compound	symmetry	system	theory	remark	result	experiment
(10-10) Ga$_4$Pt$_2$RhBa surface	R-3m, No. 166	4.9 Å thick film	GGA-PBEsol	-	DOS within ~0.2 eV of E$_F$ 0.480 states/eV per atom	-
Y2Ni3TiGe4	P-4m2	Pd substituting for Ni (8-fold site), 1 in 12	r²SCAN	-	DOS within ~0.4 eV of E$_F$ 0.458 states/eV per atom	-
(0 1 0) double perovskite WNiCa$_2$O$_6$ surface	-	11.0 Å thick film	HLE16	-	net spin moment 0.20 Bohr magnetons per atom	-
Sc$_2$LuLaO$_6$	Imm2, No. 44	N-on-O substitution (N$_\text{O}$) (site 3 of 3), 1-in-18 replacement	GGA-PBEsol	-	total spin moment m$_s$ of the cell 1 μB; maximum site-projected spin moment 0.651 μB	-
CaBa$_3$	-	slab model of the (110) surface, thickness t ≈ 14 Å	GGA-PBEsol	-	calculated band gap E$_g$ 0.00 eV	-
LaCo2AsN	Cmcm	(100) surface, 5.6 Å film	r²SCAN	-	net spin moment 0.47 Bohr magnetons per atom	-
(11-20) Al$_2$Ta$_4$CN surface	P-3m1, No. 164	7.5 Å thick film	LDA	-	electron work function 3.71 eV	-
NbLa$_3$O$_7$	Cmcm, No. 63	-	HSE06	-	lattice parameter a 11.13 Å; lattice parameter b 7.569 Å; lattice constant c 7.763 Å; D$_{calc}$ 6.315 g/cc; mean nearest-neighbor separation 2.150 Å; avg. distance from La to its 4 NNs 2.411 Å	a = 11.176, b = 7.639, c = 7.761 Å (polycrystal, X-ray diffraction, on the paper's own axes)
double perovskite NaCs$_2$SbCl$_6$	-	neutral Sb vacancy (V$_\text{Sb}$), 40 atoms/cell	HSE06	-	mean outward relaxation of the nearest neighbours around the defect 0.267 Å; largest displacement magnitude among host-lattice atoms 0.620 Å	-
(1 0 1) Au$_5$YLa$_4$ surface	P4/mmm, No. 123	14.4 Å thick film	HSE06	doubtful: it includes the strain energy of another functional's geometry	surface energy per unit area 1.03 J/m2	-
Zn$_4$AgPd$_5$	P4/mmm, No. 123	-	HSE06	-	DOS within ~0.2 eV of E$_F$ 0.210 states/eV per atom	-
SnMn$_2$ZnO$_6$	R3, No. 146	P-on-O substitution (P$_\text{O}$) (3-fold site), 1-in-24 replacement	LDA	-	total spin moment m$_s$ of the cell 31 μB; maximum site-projected spin moment 4.473 μB	-